DFT results

[r²SCAN] CrRh4CuGa2 intermetallic (P4/mmm), under 2.5 GPa pressure: atomic volume = 13.1 Å^3/atom
[GGA-PBEsol] sodium indium phosphide (Na3InP2) (Ibam) (remark: doubtful): ⟨ε_∞⟩ = 8.018, polarization-averaged long-wavelength refractive index = 2.832
[vdW-DF3-opt1] ordered Hg0.5Mg0.5Se (Pmc21), +2.4% equibiaxial strain in (001): atomic volume = 28.4 Å^3/atom
[GGA-PBEsol] RuPd5 (P-62m) (remark: without LO-TO splitting): maximum zone-center phonon frequency (no LO-TO splitting) = 230 cm^-1
[SCAN] WTaRuNi intermetallic (Pmmm): calculated band gap = 0.00 eV
[PET-OMat-S (machine-learned potential)] wurtzite beryllium selenide (P63mc), +1.5% equibiaxial strain in (11-20): E_strained − E_unstrained = 4.244 meV/atom, average in-plane stress (tensile positive) = 2.562 GPa
[r²SCAN] MgBe3S2Te2 (Amm2): reciprocal of the direction-averaged inverse hole effective mass = 0.455 mₑ
[GGA-PBEsol] MoPAs (Cmc21), -0.75% equibiaxial strain in (001): D(E) averaged from about 0.2 eV below to about 0.2 eV above E_F = 0.167 states/eV per atom, E_strained − E_unstrained = 1.868 meV/atom, average in-plane stress (tensile positive) = -2.621 GPa
[HISS+SOC] CuPt-ordered Ga2AsSb (R3m), +3% biaxial strain in the (0001) plane (remark: doubtful: the gap is so narrow that the bands may be crossed or inverted): calculated lowest direct bandgap = 0.083 eV [observed: unstrained GaAs0.5Sb0.5 (alloy, F-43m): band gap 0.81 eV]
[HSE] magnesium lithium gallium sulfide (Mg2LiGaS4) (I-42m): electron effective mass m* = 0.30 mₑ
[r2SCAN+D3(BJ)] yttrium tungsten nitride (Y2WN4) (Fddd): total (electronic + ionic) dielectric constant = 17.2
[HISS] NbAu4 intermetallic (I4/m): K_0 = 180 GPa
[GGA-PBEsol] Sc2AsSe (Pmmn): atomic volume = 19.8 Å^3/atom
[r²SCAN] ZnCu4S4Te (I-4): calculated band gap = 0.00 eV
[rVV10] magnesium cadmium zinc oxide (MgCdZn2O4) (Pmm2): electron effective mass m* = 0.15 mₑ
[r²SCAN] magnesium lanthanum gold phosphide (MgLaAuP2) (P3m1): K_0 = 79 GPa
[PBEsol+D3(BJ)] ZnAl2O4 spinel (Fd-3m): calculated band gap = 4.15 eV
[HSEsol] Pd10CdIn (C2/m): calculated band gap = 0.00 eV
[PET-OMat-S (machine-learned potential)] Ga3Al2N3P2 (R3m): lowest optical-branch frequency at the BZ center (negative for an imaginary mode) = 66.89 cm^-1
[PBEsol+D3(BJ)] MgCdSeTe (R3m): atomic volume = 29.0 Å^3/atom
[r2SCAN+D4] Ba2La4S7O (R3m) (remark: doubtful: it includes the strain energy of another functional's geometry): heat of formation = -2.59 eV atom⁻¹
[r²SCAN] Ni8Sn intermetallic (I4/mmm): atomic volume = 11.4 Å^3/atom
[GGA-PBEsol] PdAgSn4 (P4/mmm): ρ × λ parallel to the c axis = 10.12 10⁻¹⁶ Ω m²
[MS-PBEl] calcium gold nitride (Ca3AuN) (Pm-3m), +2.4% [001] uniaxial strain: D(E) averaged from about 0.2 eV below to about 0.2 eV above E_F = 0.542 states/eV per atom, E_strained − E_unstrained = 3.788 meV/atom, uniaxial stress (+ tensile, − compressive) = 2.147 GPa
[rVV10] Ga2SnSi3O11 (P1): lowest optical-branch frequency at the BZ center (negative for an imaginary mode) = 59.65 cm^-1
[r²SCAN] manganese monoboride (Cmcm): atomic volume = 8.3 Å^3/atom [observed: MnB (Pnma): volume 8.59 Å³/atom (300 K, diffraction)]
[HSE] LuAlSn intermetallic (P-6m2) (remark: without LO-TO splitting): maximum zone-center phonon frequency (no LO-TO splitting) = 220 cm^-1
[GGA-PBEsol] lithium rhodium sulfide (LiRhS2) (P-3m1) (remark: without LO-TO splitting): maximum zone-center phonon frequency (no LO-TO splitting) = 333 cm^-1
[HSE] zirconium niobium nitride (Zr3NbN4) (Pm-3m): D(E) averaged from about 0.4 eV below to about 0.4 eV above E_F = 0.367 states/eV per atom, maximum zone-centre vibrational frequency of the computational cell = 535.8 cm^-1
[GGA-PBEsol] Rb2SnCl2Br4 (C2/m): ⟨ε_∞⟩ = 3.362, polarization-averaged long-wavelength refractive index = 1.833
[r²SCAN] InAl2NAs2 (P3m1), +1.5% equibiaxial strain in (0001): lattice strain perpendicular to the (0001) planes = -0.732 %
[r²SCAN] W3Ti (P4/mmm): K_0 = 260 GPa